Computed values

compound & symmetry & theory & remark & calculated bandgap [eV] & experiment \\
\hline
silver(I) sulfite & P21/c & HSE06 hybrid DFT & - & 3.45 & optical gap = 3.31 eV (powder, UV-vis diffuse reflectance) \\
TbKSe4 & P4/nbm & DD-r2SCANH & 4f levels left out & 1.58 & band gap = 1.65 eV (UV-vis reflectance) \\
CuAl2-type iron hemiboride & - & revTPSS & - & 0.00 & band gap = 0 eV (a metal, no gap) \\
zinc hexathiohypodiphosphate & C2/m & r2SCAN+rVV10 & - & 2.51 & optical gap = 3.4 eV \\
NiNb2Te2O10 & P-1 & r2SCAN+U & - & 3.17 & - \\
La2Te & R-3m & GGA-PBEsol & - & 0.00 & - \\
In2Pt2Sc & Pmmn & r2SCAN+rVV10 & - & 0.00 & - \\
delafossite CuLaO2 & - & HSE06 hybrid DFT & - & 3.87 & - \\